## Ti₂AlC MAX phase
BEEF-vdW results
remark: without LO-TO splitting
top optical phonon: 639 cm⁻¹

## cadmium monoxide (#225), using r2SCAN+D4 cell and atomic positions
r2SCAN results
electronic permittivity: 5.79
expt.: electronic permittivity = 5.4

## beryllium (#194)
PBEsol, at 300 K with vibrations, on the crystal relaxed again in that results
volume: 8.0 Å³ per atom
expt.: volume = 8.11 Å³/atom (diffraction)

## Bi2Hg3S2Cl8 (C2/m)
BEEF-vdW results
lattice constant a: 13.351 Å
lattice constant b: 7.624 Å
lattice constant c: 9.638 Å
cell angle β: 116.13 degrees
expt.: a = 12.938, b = 7.383, c = 9.261 Å (on the paper's own axes)

## dimercury sulfate (#13)
vdW-DF-cx results
energy of formation: -0.97 eV per atom
expt.: formation enthalpy = -741.99 kJ/mol, or -1.0986 eV/atom (298 K)

## strontium iron arsenide (#139)
r2SCAN+D4 results
volume: 19.7 Å³ per atom
expt.: volume = 19.04 Å³/atom (diffraction)

## 2H-stannic sulfide (#164)
r2SCAN results
energy of formation: -0.49 eV per atom
expt.: formation enthalpy = -168 kJ/mol (trigonal)

## caesium manganese bromide (#194)
r2SCAN results
elastic constant C44: 3.1 GPa
expt.: C44 = 2.9 GPa (single crystal, 298 K, ultrasonic phase comparison)

## dinickel silicide (#62)
r2SCAN+rVV10 results
isotropic shear modulus: 74.9 GPa
isotropic Young's modulus: 202 GPa
isotropic Poisson's ratio: 0.348
elastic constant C11: 267 GPa
elastic constant C12: 166 GPa
elastic constant C13: 160 GPa
expt.: Young's modulus = 160.88 GPa

## NaCl-type samarium(II) sulfide, explicit 4f valence electrons
HSE06 results
lattice constant a: 5.983 Å
expt.: a = 5.955 Å (rock salt (black phase), single crystal, 300 K, single-crystal XRD)

## BaSnS₂ (#14), after r2SCAN+rVV10 structural relaxation
DD-RSH-CAM with spin-orbit coupling results
computed band gap: 2.63 eV
expt.: band gap = 2.4 eV (monoclinic)

## Cr2GeC MAX phase (P63/mmc)
revPBE results
lattice constant a: 2.964 Å
lattice constant c: 12.076 Å
expt.: a = 2.95, c = 12.08 Å (MAX phase)

## RbBa₂P₅O₁₅ (#7)
BLYP results
volume: 16.4 Å³ per atom
expt.: volume = 14.94 Å³/atom (173 K, diffraction)

## Tl₂Hg₃S₄ (#15), after r2SCAN+rVV10 structural relaxation
G₀W₀@PBE results
computed least direct gap: 2.36 eV

## Cs2Hg3I8 (Cm)
r2SCAN+rVV10, corrected for spin-orbit coupling results
energy of formation: -0.80 eV per atom

## tetragonal ADA (monoammonium arsenate)
B3LYP results
lattice constant a: 7.530 Å
lattice constant c: 8.476 Å
expt.: a = 7.699 Å (298 K)

## Rb(H2SeO3)(HSeO3) (P212121)
HSE06 results
computed band gap: 5.78 eV
expt.: optical gap = 4.84 eV (single crystal, 293 K, optical absorption edge)

## C15 CaAl₂
HSE06 results
bulk modulus: 58 GPa
expt.: bulk modulus = 47 GPa

## AgVO₂(IO₃)₂ (#56)
SCAN results
volume: 13.8 Å³ per atom

## skutterudite rhodium triantimonide
r2SCAN results
isotropic shear modulus: 59.7 GPa
isotropic Poisson's ratio: 0.246
elastic constant C12: 49.7 GPa
elastic constant C13: 49.7 GPa
elastic constant C44: 52.6 GPa
elastic constant C66: 52.6 GPa

## O3-lithium cobalt dioxide
vdW-DF2 results
elastic constant C33: 209 GPa
elastic constant C44: 45.3 GPa
elastic constant C66: 117 GPa

## monticellite (calcium magnesium orthosilicate)
r2SCAN0 results
energy of formation: -3.27 eV per atom
expt.: formation enthalpy = -2251 kJ/mol (monticellite, 298 K)

## 2H-molybdenum(IV) selenide (#194)
B3LYP results
remark: it relaxed far from the starting structure
energy of formation: -0.69 eV per atom
expt.: formation enthalpy = -234.2 kJ/mol (powder, 298.15 K, fluorine-combustion calorimetry)

## antifluorite dimagnesium germanide (#225)
HSE06 results
static permittivity: 20.8
expt.: static permittivity = 21.7

## rhombohedral titanous fluoride (#167)
BEEF-vdW results
spin moment of Ti: 0.74 μB

## EuCdGeSe₄ (#40)
vdW-DF3-opt2 results
energy of formation: -0.87 eV per atom

## magnesium chromite (#227)
r2SCAN results
cohesive energy: 5.50 eV per atom

## hcp elemental erbium
BLYP results
bulk modulus: 43 GPa
expt.: bulk modulus = 44 GPa (293 K, adiabatic)

## wurtzite gallium mononitride (#186)
r2SCANh results
isotropic shear modulus: 117 GPa
isotropic Young's modulus: 296 GPa
isotropic Poisson's ratio: 0.258
elastic constant C11: 375 GPa
elastic constant C12: 138 GPa
elastic constant C13: 99.9 GPa
expt.: shear modulus = 118 GPa, Young's modulus = 294 GPa, Poisson's ratio = 0.183 (298 K), C11 = 390 GPa (298 K), C12 = 145 GPa (single crystal, 300 K), C13 = 106 GPa (wurtzite, single crystal, bulk)

## niobium(V) fluoride (#12)
BEEF-vdW results
volume: 15.9 Å³ per atom
expt.: volume = 14.72 Å³/atom (diffraction)

## monoclinic CuO (C2/c)
r2SCAN+D4 results
remark: in its own antiferromagnetic order
net moment: 0.00 μB per atom

## alpha-tungsten monoboride (#141)
r2SCANh results
volume: 10.3 Å³ per atom
expt.: volume = 10.27 Å³/atom (diffraction)